DFT results

Task: estimate the r²SCAN result for BaIrSO [P21/m].
Answer: formation energy per atom -1.47 eV/atom

Task: estimate the HSE result for the (100) facet of CoAg$_3$Cu$_2$ intermetallic [C2/m, monoclinic] (4.1 Å thin film) (remark: doubtful: it includes the strain energy of another functional's geometry).
Answer: surface energy γ 1.07 J/m²

Task: estimate the optPBE-vdW result for the (100) facet of Ir$_3$Ni intermetallic [I4/mmm, tetragonal] (3.7 Å thin film).
Answer: work function φ 5.66 eV

Task: estimate the r2SCAN+SOC result for the (100) facet of NbW$_8$ intermetallic [I4/mmm, tetragonal] (19.0 Å thin film).
Answer: work function φ 4.38 eV

Q: What does r²SCAN give for the (100) surface of Ti4MoIr3 [I4/mmm] (10.9 Å film)?
A: The surface energy γ is 2.38 J/m².

Task: estimate the v2-sregTM result for a nanosheet of BSe [Fmm2, orthorhombic] (3 ML) (remark: doubtful).
Answer: m$_e$* 0.32 mₑ

Q: What does HISS give for a slab model of the (001) surface of potassium sodium zinc selenide (KNaZnSe$_2$) (thickness ≈ 8 Å, indices referred to the ordered cell, S substituted for the outermost Se)?
A: The E$_{vac}$ − E$_{CBM}$ is 2.06 eV.

Task: estimate the MACE-MPA-0 (machine-learned potential) result for Pt substituting for Ir in V2MoIr [Fm-3m] (1 in 8).
Answer: substitution energy 0.18 eV

Q: What does GFN1-xTB (tight binding) give for ordered InP$_{0.75}$As$_{0.25}$ [I2$_1$2$_1$2$_1$, orthorhombic]?
A: The bulk modulus is 63 GPa.

Task: estimate the HSE result for Po$_{i}$ (q = 0) in NiPo [P6$_3$/mmc, hexagonal] (32-atom simulation cell, Ni-rich chemical potentials) (remark: doubtful: it includes the strain energy of another functional's geometry).
Answer: energy of formation 4.87 eV

Q: What does MACE-MPA-0 (machine-learned potential) give for the (110) facet of niobium platinum silicide (NbPtSi) [Pnma, orthorhombic] (8.2 Å thin film)?
A: The surface energy γ is 2.04 J/m².

Q: What does SevenNet-l3i5 (machine-learned potential) give for Au$_{Co}$ in TaCoCuAl intermetallic [P4mm, tetragonal] (substitution level 1/8)?
A: The substitution energy is 1.21 eV.

Q: What does r²SCAN give for La$_{Ba}$ (q = 0) (site 2 of 2) in barium lanthanum tin oxide (Ba$_3$LaSn$_2$O$_9$) [P$\bar{3}$m1, trigonal] (30-atom simulation cell, with respect to the elemental phases)?
A: The energy of formation is -2.54 eV.

Q: What does rVV10 give for HfZrTi2Se8 [C2/m]?
A: The lowest Γ-point phonon frequency excluding acoustic modes (imaginary reported as negative) is -87.76 cm-1.

Task: estimate the PET-OMat-S (machine-learned potential) result for V$_{Pb}$ (q = 0) (site 5 of 7) in Pb$_7$SSe$_5$Te [Cm, monoclinic] (42-atom simulation cell, with respect to the elemental phases).
Answer: energy of formation 1.49 eV

Q: What does MACE-MPA-0+D3(BJ) (machine-learned potential) give for InSb$_5$Se$_4$Te$_5$ [Cm, monoclinic] (remark: without LO-TO splitting)?
A: The highest-frequency Γ mode without LO–TO splitting is 185 cm-1.

Q: What does GGA-PBEsol give for Fe2PtAl3 [P4/mmm]?
A: The bulk modulus is 196 GPa.

Task: estimate the HSE result for Ta$_3$Nb$_2$Au intermetallic [P4/mmm, tetragonal].
Answer: DOS within ~0.2 eV of E$_F$ 0.752 states/eV per atom

Q: What does HSE give for LaPd$_2$Ga intermetallic [R$\bar{3}$m, rhombohedral]?
A: The calculated band gap is 0.00 eV.

Task: estimate the HSE result for manganese boride (Mn$_3$B$_4$) [Immm, orthorhombic] (remark: doubtful: it includes the strain energy of another functional's geometry).
Answer: formation energy per atom -0.06 eV/atom
Measurements on it find a formation enthalpy of -236.4 kJ/mol (orthorhombic, 298 K).

Task: estimate the GGA-PBEsol result for silver sulfide (Ag$_2$S) [P2$_1$2$_1$2$_1$, orthorhombic].
Answer: volume per atom 17.4 Å3/atom
As measured, Ag2S (P21/c) has a volume of 18.90 Å³/atom (diffraction).

Task: estimate the HSE result for the (100) facet of MgLa$_2$Co$_2$ intermetallic [C2/m, monoclinic] (8.7 Å thin film).
Answer: work function φ 2.75 eV

Q: What does MS-B86bl give for Mg$_4$AlSn intermetallic [P4/mmm, tetragonal] (remark: doubtful: it includes the strain energy of another functional's geometry)?
A: The formation energy per atom is -0.01 eV/atom.

Q: What does vdW-DF give for a nanosheet of barium vanadium fluoride (BaV$_2$F$_{12}$) [P1, triclinic] (1 ML)?
A: The ionisation energy is 9.97 eV.